DFT results

Ni₂CoTi (space group Amm2); DFT-PBE; formation energy from the elements -0.39 eV/atom
PdK₂H₄ (space group I4/mmm); DFT-r2SCAN; formation energy from the elements -0.36 eV/atom
Zr₂PbBaO₆ (space group Pmm2); DFT-PBE; cell volume per atom 15.1 A^3/atom
SnHfTe₄ (space group P3̄m1); rev-vdW-DF2; bulk modulus 27 GPa
ZrTiO4 (space group Pmn21), -1% biaxial strain in the (001) plane; DFT-PBEsol; unit-cell edge length a 3.853 angstrom; length of lattice vector b 6.171 angstrom; lattice parameter c 9.415 angstrom; ρ 3.013 g/cm³; average nearest-neighbor distance 1.884 angstrom; shortest bond length from O to its first coordination sphere 1.796 angstrom [experimental value: unstrained ZrTiO4 (orthorhombic, Pbcn): density 5.15 g/cm³ (theoretical density from unit cell)]
Co₁₃Fe₈Er₂B₆ (space group Fm3̄m); DFT-PBE; formation energy from the elements -0.18 eV/atom
monoclinic VAg₃O₄, under biaxial strain of -1.5% in the (001) plane; PET-OMAD-S+D3(BJ) (machine-learned potential); cell volume per atom 13.2 A^3/atom [experimental value: unstrained VAg3O4 (C2/c): volume 14.55 Å³/atom (153 K, diffraction)]
InSc₂ (space group P6₃/mmc), under biaxial strain of +1% in the (112̄0) plane; MACE-MPA-0 (machine-learned potential); cell volume per atom 23.6 A^3/atom
ScIn2N3 (space group Cmc21), -0.5% uniaxial strain along [001]; DFT-r2SCAN; unit-cell edge length a 10.64 angstrom; length of lattice vector b 6.140 angstrom; lattice parameter c 5.586 angstrom; ρ 5.762 g/cm³; average nearest-neighbor distance 2.123 angstrom; shortest bond length from In to its first coordination sphere 2.163 angstrom
Sn2S3Se (space group P3m1), at 1 GPa; optB88-vdW; cell volume per atom 23.8 A^3/atom
NiFe₅ (space group P6̄m2); DFT-PBEsol (remark: not the ground state); mean density of states in a window of roughly ±0.2 eV centred on EF 1.371 states/eV per atom; spin polarisation in the vicinity of the Fermi level 11.69 %; maximum local spin moment 1.297 Bohr magnetons
TaWCo3Cu (space group R3m), +1% biaxial strain in the (0001) plane, other dimensions held; DFT (LDA); theoretical bandgap 0.00 eV
Cd₄MgO₅ (space group R3m); DFT-r2SCAN; theoretical bandgap 0.33 eV
SnS₂, two-dimensional structure; DFT-PBE; softest optical mode frequency at q = 0 (negative if unstable) 187.3 cm⁻¹
SnGe₂SiO₈ (space group Pmmm), under biaxial strain of +0.75% in the (001) plane; DFT-PBE (remark: doubtful); average electronic part of the relative permittivity 4.475; orientationally averaged refractive index in the long-wavelength limit 2.115
AlSc₂N₃ (space group P3̄m1), +3% [11̄00] uniaxial strain; DFT (LDA); theoretical minimum direct band gap 1.718 eV